DFT results

formula  symmetry  case  functional  remark  result  experiment
hcp Y  P6₃/mmc, No. 194  under an applied pressure of 2 GPa  DFT (PBEsol)  -  volume per atom 29.9 Å³ per atom  Y (P63/mmc) at ambient pressure: volume 33.18 Å³/atom (diffraction)
wurtzite BP  P63mc  -  GW (G0W0 from PBE)  -  calculated E_g 1.76 eV  BP (zinc blende, F-43m): band gap 2.0 eV
antiperovskite Sc₃InC  Pm-3m, No. 221  -  DFT (r2SCAN)  -  mean density of states in a window of roughly ±0.2 eV centred on E_F 0.102 states/eV per atom  -
Sc₂GaN₃  I4/mmm, No. 139  same cell size and shape as Sc₂AlN₃  DFT (r2SCAN)  -  average nearest-neighbor distance 2.122 Å; average nearest-neighbor distance at the 6-coordinate Ga site 2.178 Å  -
zinc-blende CdTe  F-43m  -1.5% biaxial strain in the (110) plane, other dimensions held  PBEsol+D3  -  harmonic mean of the directional hole effective masses 0.137 m0  unstrained CdTe (F-43m): hole mass 0.63 m_e
RbLi₃I₄  Pm-3m, No. 221  -  PET-OMAD-S (machine-learned potential)  doubtful: the cell and its end members may not have kept one structure  E_mix (ref. RbI and LiI, both Fm-3m) 153.1 meV atom⁻¹  -
La3Cd2Hg  P-3m1  -  DFT (PBEsol)  -  mean density of states in a window of roughly ±0.4 eV centred on E_F 1.082 states/eV per atom; E_mix (ref. LaCd and LaHg, both Pm-3m) 1.506 meV atom⁻¹  -
NiAgRh₂  I4/mmm, No. 139  -  DFT (PBEsol)  without LO-TO splitting  highest optical phonon frequency at Γ 250 cm⁻¹  -
TaNbGe₂  P-6m2, No. 187  -  DFT (r2SCAN)  -  formation energy from the elements 0.22 eV/atom  -
monoclinic ZrO2  P21/c  -  DFT (PBEsol)  -  bulk modulus B_0 179 GPa  bulk modulus 210 GPa (ZrO2 type, 7-coordinated)
cubic Sc₃In  -  -  DFT (PBE)  -  bulk modulus B_0 61 GPa  -
C15 NaPt2  Fd-3m  -  WC  -  calculated E_g 0.00 eV  -
hexagonal LiO  P63/mmc  at 4.5 GPa  DFT (PBEsol)  -  (V − V_0)/V_0 -5.087 %  -
cubic SrF₂  Fm-3m, No. 225  -  optB88-vdW  -  arithmetic mean of the Voigt and Reuss shear moduli 34.06 GPa; Hill Young's modulus E_H 88.39 GPa; elastic stiffness c11 126.3 GPa; elastic stiffness c12 46.05 GPa; elastic stiffness c44 30.51 GPa  shear modulus 35 GPa (cubic, 293 K, polycrystal average from single-crystal data), Young's modulus 88 GPa (298 K), C11 124 GPa, C12 44.6 GPa (single crystal, 298 K, adiabatic), C44 31.28 GPa (fluorite, single crystal, 300 K, ultrasonic)
NaAuTe  P6₃/mmc, No. 194  -  DFT (LDA)  -  formation energy from the elements -0.50 eV/atom  -
nickeline (NiAs)  P6₃/mmc, No. 194  biaxially strained by +1% in the (0001) plane  DFT (PBEsol)  doubtful  average band velocity magnitude at E_F 5.210 10⁵ m/s  -